crystal & space group & system & method & remark & theoretical lowest direct bandgap [eV] & experiment \\
\hline
Cs₂NaYI₆ & #14 & - & DFT-HSE06 & - & 4.37 & optical gap = 3.65 eV (powder, diffuse reflectance) \\
SiSe & #63 & - & DFT-HSE06 & - & 0.61 & - \\
TlIrS₂ & #166 & - & DFT-HSE06 & - & 1.41 & - \\
LiSrGaN₂ & #12 & - & DFT-r2SCAN & - & 2.49 & - \\
HfNbO4 & P21/c & no spin & DFT-r2SCAN & - & 0.23 & - \\
TlCu₃S₂ & #164 & - & r²SCAN+rVV10 & - & 0.83 & - \\
PrCuS₂ & #14 & - & DFT-HSE06 & 4f levels left out & 2.04 & - \\
K₂NiTeO₆ & #164 & - & r²SCAN+U & - & 2.07 & - \\